Computed values

cubic diamond (carbon) / PBEsol / bulk modulus 451 GPa; vs experimental value: bulk modulus = 444.8 GPa (diamond, single crystal, natural isotopic composition, 1.1% 13C, Brillouin scattering)
WMoC (space group P3m1) / PBEsol / density of states within about 0.2 eV of the Fermi level 0.462 states/eV per atom / mean Fermi velocity 6.603 10⁵ m/s / shear modulus (Hill average) 163.8 GPa / Young's modulus (Hill average) 418.7 GPa / elastic constant C11 532.0 GPa / elastic constant C12 154.3 GPa
wurtzite zinc(II) sulfide, -3% (0001) biaxial strain / PBEsol / hole mass (harmonic mean over directions) 0.428 m_e / shear modulus (Hill average) 33.85 GPa / Young's modulus (Hill average) 90.56 GPa / elastic constant C11 140.8 GPa / elastic constant C12 74.70 GPa; vs experimental value: unstrained ZnS (P63mc): hole mass = 0.49 m_e (in the basal plane, top), shear modulus = 33.3 GPa (single crystal), Young's modulus = 87.3 GPa (single crystal), C12 = 66.3 GPa; unstrained ZnS (wurtzite (2H), P63mc): C11 = 124 GPa (single crystal, 298 K)
rock-salt magnesium sulphide (space group Fm-3m), -1% (001) biaxial strain / PBEsol / lowest optical phonon at the zone centre (negative if imaginary) 227.9 cm⁻¹ / mean lattice thermal conductivity at 300 K 20.68 W/(m K) / lattice thermal conductivity across the c axis at 300 K 21.64 W/(m K) / lattice thermal conductivity along the c axis at 300 K 18.74 W/(m K) / mean lattice thermal conductivity at 300 K with a single isotope of each element 21.78 W/(m K)
zinc-blende beryllium sulphide, +2.4% [111] uniaxial strain / r²SCAN / computed band gap 3.56 eV; vs experimental value: unstrained BeS (F-43m): band gap = 5.5 eV
TiWIrCu (space group P4mm) / r²SCAN / resistivity times mean free path, ρλ (in the basal plane) 11.12 10⁻¹⁶ Ω m² / resistivity times mean free path, ρλ (along c) 20.76 10⁻¹⁶ Ω m²
LaCd2Ge2 (space group P-3m1) / r²SCAN (remark: without LO-TO splitting) / highest zone-center phonon frequency 172 cm-1
In2AlP3 (space group I-4m2) / PBEsol / mean electron effective mass 0.11 m_e
Mg<sub>2</sub>GeO<sub>4</sub> (magnesium orthogermanate) (space group Fd-3m), +1.5% (001) biaxial strain / PBEsol / computed band gap 3.09 eV; vs experimental value: Mg2GeO4 (spinel, Fd-3m): optical gap = 5.1 eV (film, spectroscopic ellipsometry)
BeZnSeTe (space group P3m1), -1.5% (0001) biaxial strain / PBEsol / lattice constant a 3.901 Å / lattice constant c 6.566 Å / density 5.393 g/cm³ / mean distance to the nearest neighbour 2.316 Å / shortest distance from Be to its first shell of neighbours 2.217 Å / longest distance from Be to its first shell of neighbours 2.407 Å
AlBAs2 (space group P-4m2) / PBEsol0 / computed smallest direct gap 2.019 eV
ordered Al<sub>0.5</sub>In<sub>0.5</sub>Sb (space group P-4m2) / HSE06 (remark: doubtful: it includes the strain energy of another functional's geometry) / energy of mixing from AlSb and InSb in the F-43m structure 7.782 meV/atom
rock-salt NaF (space group Fm-3m), +2% uniaxial strain along [111], other dimensions held / PBEsol / energy relative to the unstrained cell 1.222 meV/atom / uniaxial stress, positive in tension 1.647 GPa
CaSn2Sb2 (space group P-3m1) / PET-OMAD-S (machine-learned potential) / formation energy -0.28 eV/atom
NiRu<sub>2</sub>Al (space group F-43m) / PBEsol / density 9.316 g/cm³ / mean distance to the nearest neighbour 2.554 Å / lattice constant a 5.898 Å / mean distance from the Ru site to its 8 nearest neighbours 2.554 Å
tetragonal lanthanum dicarbide, -1.2% (001) biaxial strain / r2SCAN+SOC / density of states within about 0.2 eV of the Fermi level 0.322 states/eV per atom / mean Fermi velocity 7.581 10⁵ m/s / energy relative to the unstrained cell 3.518 meV/atom / mean in-plane stress, positive in tension -2.797 GPa
rock-salt hafnium monocarbide (space group Fm-3m) / PET-OMat-S (machine-learned potential) / volume 12.5 Å³/atom
wurtzite cadmium(II) sulfide (space group P6<sub>3</sub>mc) / LDA / hole mass (harmonic mean over directions) 0.275 m_e; vs experimental value: hole mass = 0.8 m_e (wurtzite)
B2NP (space group P3m1), +1.8% shear strain between [11-20] and [1-100] / PBEsol / mean distance to the nearest neighbour 1.682 Å / shortest distance from B to its first shell of neighbours 1.591 Å / longest distance from B to its first shell of neighbours 1.755 Å
Mg<sub>2</sub>Si (magnesium silicide) (space group Fm-3m), +1% [111] uniaxial strain / PBEsol / shear modulus (Hill average) 46.02 GPa / Young's modulus (Hill average) 107.8 GPa / energy relative to the unstrained cell 0.703 meV/atom / uniaxial stress, positive in tension 1.061 GPa / Poisson's ratio (Hill average) 0.172 / longitudinal speed of sound in a polycrystal 7.617 km/s; vs experimental value: unstrained Mg2Si (Fm-3m): shear modulus = 47.6 GPa (single crystal, isotropic average of measured single-crystal elastic constants), Poisson's ratio = 0.18; unstrained Mg2Si (antifluorite, Fm-3m): Young's modulus = 120 GPa
rock-salt KCl (space group Fm-3m) / r2SCAN+D3(BJ) / hole mass (harmonic mean over directions) 1.694 m_e
ordered ScSe<sub>0.5</sub>S<sub>0.5</sub> (space group P4/mmm) / PET-OMAD-S (machine-learned potential) / shear modulus (Hill average) 48.82 GPa / Young's modulus (Hill average) 125.1 GPa / highest zone-centre vibration of the computed cell 291.5 cm⁻¹ / energy of mixing from ScS and ScSe in the Fm-3m structure 26.73 meV/atom / Poisson's ratio (Hill average) 0.281 / longitudinal speed of sound in a polycrystal 5.940 km/s
AgAl<sub>6</sub> (space group R-3) / r²SCAN / bulk modulus 94 GPa
L10 titanium aluminide, at a pressure of 20 GPa / PBEsol / lattice constant a 2.677 Å / lattice constant c 3.869 Å / density 4.483 g/cm³ / mean distance to the nearest neighbour 2.677 Å / shortest distance from Al to its first shell of neighbours 2.677 Å / longest distance from Al to its first shell of neighbours 2.706 Å; vs experimental value: TiAl (tetragonal P4/mmm): a = 2.831, c = 4.067 Å (phase in multiphase Ta-doped Ti-Al alloy, XRD Rietveld refinement); TiAl (γ, P4/mmm) at ambient pressure: density = 3.83 g/cm³